formula; symmetry; system; functional; remark; result; expt.
IrO6Sc3; R-3; -; r2SCAN; -; volume per atom 11.8 A^3/atom; -
Al8Cu3Ru; C222; +1.2% equibiaxial strain in (010); MACE-MPA-0 (machine-learned potential); -; "strain energy per atom 2.609 meV/atom; average in-plane normal stress (+ tensile, − compressive) 2.248 GPa"; -
PdSnTeSe3; P21; -2% uniaxial strain along [010]; PBEsol; -; "strain energy per atom 1.415 meV/atom; tension-positive uniaxial stress -1.165 GPa"; -
Se4TaV; P2/c; -; PBEsol+DMFT; -; "largest long-lived d-shell local moment in the paramagnetic state 1.191 μB; largest instantaneous d-electron local moment 2.168 μB; quasiparticle mass enhancement 1/Z 1.973"; -
CoNi5S8; F-43m; [110] axis strained uniaxially by +0.8%; r2SCAN; -; volume per atom 14.7 A^3/atom; -
PPtRu; F-43m; -0.5% equibiaxial strain in (110); LAK; -; "density of states within about 0.2 eV of the Fermi energy 0.318 states/eV per atom; ⟨vF⟩ 9.110 10⁵ m/s"; -
FeMn3Ru12; Im-3m; -; MACE-MPA-0 (machine-learned potential); -; B0 255 GPa; -
AsN3O2Si4; Cc; P1-ordered, unlike-pair fraction 31%; r2SCAN; -; volume per atom 13.3 A^3/atom; -
F6MnTc; Fm-3m; alternating spin-up and spin-down (001) planes; PBEsol; -; magnetic moment per atom 0.00 μB/atom; -
CH6BF4N3; R3m; at 2 GPa; r²SCAN+D3(BJ); without LO-TO splitting; top zone-centre optical mode 3646 1/cm; -
CrFe3S6; R-3; -; MACE-MPA-0 (machine-learned potential); -; frequency of the lowest Γ-point optical mode (negative values denote imaginary frequencies) 61.11 1/cm; -
Mn2ScTi; P4/mmm; -; PBEsol; -; volume per atom 14.3 A^3/atom; -
AsCuOPd; P4/nmm; -; rSCAN; -; density of states within about 0.2 eV of the Fermi energy 0.530 states/eV per atom; -
ordered Cs0.5K0.5TiO6I; C2; -; DSH; -; calculated band gap 5.73 eV; -
AuMg4PtRh2; R-3m; -1% equibiaxial strain in (0001); PBEsol+DMFT; -; "largest long-lived d-shell local moment in the paramagnetic state 0.018 μB; largest instantaneous d-electron local moment 0.955 μB; quasiparticle mass enhancement 1/Z 1.037"; -
RuOCl2; Immm; at 6 GPa; r²SCAN+D3(BJ); -; "lattice constant a 3.513 angstrom; unit-cell parameter b 3.619 angstrom; length of lattice vector c 10.20 angstrom; ρ 4.814 g/cm³; average nearest-neighbor distance ⟨dNN⟩ 2.086 angstrom; distance from oxygen to the closest atom in its first coordination shell 1.810 angstrom"; RuOCl2 (Immm): a = 3.52 Å (on the paper's own axes)